Computed values

MACE-MPA-0 (machine-learned potential) run on Al4 Ni5 Ta1 (P4/mmm, tetragonal) finished: atomic volume = 12 Å³ per atom
PBEsol run on CrCo2Ge (Fm-3m), -4.5% biaxial strain in the (110) plane finished: atomic volume = 11 Å³ per atom
PBEsol run on Cu1 Sb3 Zr2 (P-4m2, tetragonal), ε_biax = +1% in the (001) plane finished: atomic volume = 22 Å³ per atom [measured: unstrained Cu1 Sb3 Zr2 (P-4m2): volume = 22.51 Å³/atom (diffraction)]
LDA+U run on Cu2 Lu1 O2 Sc1 Se2 (P4mm, tetragonal) finished: atomic volume = 14 Å³ per atom
HSE06 run on Mn5 Ta4 V1 (P4/mmm, tetragonal), ε_biax = +1% in the (001) plane finished: atomic volume = 14 Å³ per atom
PBEsol run on BaCaFeN2 (C2/m) finished: atomic volume = 19 Å³ per atom
GFN1-xTB (tight binding) run on 3R-NbS2 (R3m) (remark: doubtful: it relaxed to a cell whose proportions differ from the given one's by over 8%) finished: atomic volume = 16 Å³ per atom
PET-OMat-S (machine-learned potential) run on Mn4FePtNi4 (P4/m) finished: atomic volume = 13 Å³ per atom